Simulation summary

PET-MAD-S 1.6 (machine-learned potential) run on Zn4CdSe5 in I-4m2, No. 119, (100) face, 8.2 Å slab finished: E_surf = 0.41 J/m^2
GGA-PBEsol run on GeSi2 in P3m1, (11-20) surface, 5.8 Å film, hydrogen-capped finished: electron affinity (EA) = 3.32 eV
GGA-PBEsol run on NiTiGe2 in Pmn21, No. 31, (100) face, 7.7 Å slab finished: mean nearest-neighbor separation = 2.453 Å, slab thickness d between the centres of the outermost atoms = 6.173 Å, shortest nearest-neighbor distance = 2.342 Å
r2SCAN+D3(BJ) run on CdSn2CuO4 in P4mm finished: electronic density of states near the Fermi level (within about 0.4 eV) = 0.211 states/eV per atom
PBE+D3(BJ) run on wurtzite ZnTe in P63mc, (11-20) surface, 8.5 Å film finished: calculated bandgap = 2.29 eV; vs experiment: ZnTe (P63mc): optical gap = 3.13 eV (nanostructure, 1.5 nm, (11-20) face, UV-Vis absorption)
GGA-PBEsol run on CdPbSSe in R3m, No. 160, (11-20) face, 4.2 Å slab finished: ionisation energy = 5.19 eV
PBE+D3(BJ) run on BiSbSe3 in R3m, No. 160, nanosheet, 1 layer thick finished: cleavage energy E_cl = 0.41 J/m^2
GGA-PBE run on Al2InP3 in Imm2, No. 44, (010) face, 5.9 Å slab finished: ionisation energy = 5.55 eV
LAK run on GaAl5Se6, nanosheet (remark: doubtful: it includes the strain energy of another functional's geometry) finished: enthalpy of mixing from the two-dimensional end members GaSe and AlSe of the same structure type = -4.517 meV atom⁻¹
HSE06 hybrid DFT run on Sn2S3Se in Pm, No. 6, nanosheet, 1 layer thick (remark: doubtful) finished: electron affinity (EA) = 4.98 eV
HSEsol run on platinum disulfide in P-3m1, No. 164, nanosheet, number of layers: 4 finished: calculated smallest direct gap = 1.581 eV
DFT-LDA run on Sn3C2Ge in P3m1, No. 156 finished: electronic density of states near the Fermi level (within about 0.2 eV) = 0.246 states/eV per atom
SevenNet-0 (machine-learned potential) run on GeBiSbTe4 in R3m, No. 160, neutral Te vacancy (next to 3 Ge and 3 Sb), relative to the pure elements, supercell of 28 atoms (remark: doubtful: it includes the strain energy of another functional's geometry) finished: E_form = 1.19 eV
r2SCAN+rVV10 run on B20 NiSi in P213, (001) surface, 13.4 Å film finished: electronic density of states near the Fermi level (within about 0.2 eV) = 0.314 states/eV per atom
GGA-PBEsol run on dyscrasite (Ag3Sb) in Pmm2, No. 25, Ag-site Mg (site 3 of 3), site fraction 1/24 finished: a-axis lattice constant = 3.231 Å, unit cell dimension b = 4.666 Å, cell parameter along the c axis = 5.028 Å, average distance from the impurity site to the 12 nearest atoms = 3.006 Å, change in cell volume per atom = 0.401 %
r2SCAN meta-GGA run on aluminum antimonide in F-43m, No. 216, (110) face, 13.1 Å slab finished: ionisation energy = 5.07 eV; vs experiment: ionisation energy = 5.22 eV (single crystal, (110) face, 2e+17 carriers per cm³, 300 K, p-type, photoemission threshold)
HSE06 hybrid DFT run on θ-alumina in C2/m, No. 12, (100) face, 11.6 Å slab finished: ionisation energy = 8.22 eV
r2SCAN meta-GGA run on SnPbSSe in R3m, No. 160, neutral Se vacancy, relative to the pure elements, supercell of 28 atoms (remark: doubtful: it includes the strain energy of another functional's geometry) finished: E_form = 2.36 eV
r2SCAN meta-GGA run on NiCoGeSi in Pmm2, No. 25, (110) face, 8.9 Å slab finished: WF = 4.82 eV
DFT-LDA run on Fe3WCo2Ni2 in Cmm2 finished: electronic density of states near the Fermi level (within about 0.4 eV) = 1.173 states/eV per atom, spin polarization near the Fermi level = -1.01 %, largest atomic spin magnetic moment = 1.979 Bohr magnetons
MACE-MPA-0 (machine-learned potential) run on Sn4Ag4La3 in C2/m, No. 12, La-site Ba (6-fold site), site fraction 1/9 finished: substitutional energy = 0.65 eV
r2SCAN+rVV10 run on PbSi3C3Sn in R3m, No. 160, nanosheet, number of layers: 2 finished: electronic density of states near the Fermi level (within about 0.2 eV) = 0.204 states/eV per atom
GGA-PBEsol run on Sn5Si3 in P-43m, No. 215 finished: formation energy from the elements = 0.14 eV per atom
mBJ run on GaAl2B3N6 in Cm, No. 8 (remark: doubtful) finished: electron effective mass = 0.47 m_e